DFT results

Within PBE, simple cubic Ge is found to have a density of states within about 0.2 eV of the Fermi energy of 0.483 states/eV per atom and an average Fermi velocity of 14.10 10⁵ m/s.
The (110) surface of Hf2PtCu (P4/mmm) (4.7 Å film) was studied in optB88-vdW, where its density of states within about 0.2 eV of the Fermi energy equals 1.319 states/eV per atom.
Within r²SCAN, PdNiSi₂ (P2₁/m, no. 11) is found to have a density of states within about 0.2 eV of the Fermi energy of 0.289 states/eV per atom.
Within r²SCAN, the (100) surface of epsilon-Ag3Sn (Pmmn) (4.8 Å film) is found to have a density of states within about 0.2 eV of the Fermi energy of 0.477 states/eV per atom.
AuAg₃(0001) surface (P6₃/mmc, no. 194) (4.8 Å thick) was studied in PW91 (remark: doubtful), where its density of states within about 0.2 eV of the Fermi energy equals 0.281 states/eV per atom.
PdNi(11-20) surface (P-6m2, no. 187) (9.3 Å thick) was studied in r²SCAN, where its density of states within about 0.2 eV of the Fermi energy equals 0.937 states/eV per atom, its spin polarization ratio near the Fermi energy equals -72.70 % and its largest atomic spin magnetic moment equals 1.063 Bohr magnetons.
Within PBEsol, ordered W₀.₅Mo₀.₅ (Cmmm, no. 65) is found to have a density of states within about 0.2 eV of the Fermi energy of 0.539 states/eV per atom.
Within revPBE+D3(BJ), rock-salt InN(001) surface (Fm-3m, no. 225) (11.6 Å thick) (remark: doubtful) is found to have a density of states within about 0.2 eV of the Fermi energy of 0.065 states/eV per atom.
Pd(111) surface (17.9 Å thick) was studied in PBE, where its density of states within about 0.2 eV of the Fermi energy equals 2.206 states/eV per atom.
In experiments on MnGe (P213), the ordered moment is 1.83 μB (B20 cubic, for Mn, 10 K, neutron powder diffraction). B20-type MnGe was studied in LDA, where its density of states within about 0.2 eV of the Fermi energy equals 0.853 states/eV per atom, its spin polarization ratio near the Fermi energy equals 5.50 % and its largest atomic spin magnetic moment equals 1.856 Bohr magnetons.
Within PBE, the (11-20) surface of CoAuIn2Al2 (R-3m) (4.2 Å film) is found to have a density of states within about 0.2 eV of the Fermi energy of 0.667 states/eV per atom.
The (001) surface of Ti (Fm-3m) (8.2 Å film) was studied in PBEsol, where its density of states within about 0.2 eV of the Fermi energy equals 1.656 states/eV per atom.
The (001) surface of Mg2Ag (I4/mmm) (5.0 Å film) was studied in PBEsol (remark: doubtful: the k-mesh, or the interpolation on it, may be too coarse), where its density of states within about 0.2 eV of the Fermi energy equals 0.447 states/eV per atom.
Within PBE+D3, Al₃Ag (Pm-3m, no. 221) is found to have a density of states within about 0.2 eV of the Fermi energy of 0.336 states/eV per atom and an average Fermi velocity of 13.13 10⁵ m/s.
Within PBE, rutile IrO₂ is found to have a density of states within about 0.2 eV of the Fermi energy of 0.503 states/eV per atom.
Within optB88-vdW, NiSi₂(111) surface (Fm-3m, no. 225) (18.7 Å thick) is found to have a density of states within about 0.2 eV of the Fermi energy of 0.311 states/eV per atom.
Within PBE, ZrPtSi₂(010) surface (Pmn2₁, no. 31) (11.6 Å thick) is found to have a density of states within about 0.2 eV of the Fermi energy of 0.415 states/eV per atom.
Within LDA, epsilon-Ti2N (P42/mnm) is found to have a density of states within about 0.2 eV of the Fermi energy of 0.475 states/eV per atom.
Within optB88-vdW, a (100) film of IrPtSi₂ (film thickness ~7 Å, plane indexed on the ordered lattice, Ni replacing the outermost Ir atoms) is found to have a density of states within about 0.2 eV of the Fermi energy of 0.431 states/eV per atom.
The (110) surface of TaC (F-43m) (5.0 Å film) was studied in r²SCAN (remark: doubtful), where its density of states within about 0.2 eV of the Fermi energy equals 0.263 states/eV per atom.
Within PBEsol, monoclinic CoGe(100) surface (17.1 Å thick) is found to have a density of states within about 0.2 eV of the Fermi energy of 0.667 states/eV per atom.
The (100) surface of RbMoRuAs2 (I-4m2) (3.9 Å film) was studied in PBEsol, where its density of states within about 0.2 eV of the Fermi energy equals 1.020 states/eV per atom.
A sheet of MoReS4 (Pmma) (3 layers) was studied in PBE+D3(BJ), where its density of states within about 0.2 eV of the Fermi energy equals 0.470 states/eV per atom.
Within PBE, Ti2NbAl3 (P-3m1) is found to have a density of states within about 0.2 eV of the Fermi energy of 0.639 states/eV per atom.
Within PBEsol, AgFeAs(001) surface (P4/nmm, no. 129) (18.3 Å thick) (remark: doubtful) is found to have a density of states within about 0.2 eV of the Fermi energy of 0.494 states/eV per atom.
Within PBE, PdNiGe₂ (Pmn2₁, no. 31) is found to have a density of states within about 0.2 eV of the Fermi energy of 0.306 states/eV per atom.
Zr₆CN₅(100) surface (C2/m, no. 12) (14.5 Å thick) was studied in LDA, where its density of states within about 0.2 eV of the Fermi energy equals 0.378 states/eV per atom.
Co₂NiSi₆(100) surface (I4/mmm, no. 139) (5.6 Å thick) was studied in r²SCAN, where its density of states within about 0.2 eV of the Fermi energy equals 0.483 states/eV per atom.
PtPdSi₂(010) surface (Pmc2₁, no. 26) (6.1 Å thick) was studied in PBEsol, where its density of states within about 0.2 eV of the Fermi energy equals 0.466 states/eV per atom.
Within RPBE, the (001) surface of Co2Cu (C2/m) (11.3 Å film) is found to have a density of states within about 0.2 eV of the Fermi energy of 0.949 states/eV per atom, a spin polarization ratio near the Fermi energy of -65.77 % and a largest atomic spin magnetic moment of 1.827 Bohr magnetons.
BaCr₂As₂(101) surface (I4/mmm, no. 139) (7.6 Å thick) was studied in LDA (remark: not the ground state), where its density of states within about 0.2 eV of the Fermi energy equals 0.762 states/eV per atom, its spin polarization ratio near the Fermi energy equals -3.27 % and its largest atomic spin magnetic moment equals 3.337 Bohr magnetons.
Within PBE, a (10-10) film of MoC (approx. thickness 10 Å, As instead of the outermost C) is found to have a density of states within about 0.2 eV of the Fermi energy of 0.601 states/eV per atom.